DFT results

Measurements on La3LuSe6 (Pnnm) find a band gap of 1.26 eV (powder, diffuse reflectance). We ran r²SCANh on La3LuSe6 (Pnnm) (on the r2SCAN+rVV10 structure) and found that its calculated least direct gap is 1.17 eV.

Experiment gives Ni2MnSn (Fm-3m) a formation enthalpy of -118.8 kJ/mol (298 K, direct reaction calorimetry). We ran rev-vdW-DF2 on full-Heusler Ni2MnSn and found that its formation energy is -0.16 eV per atom.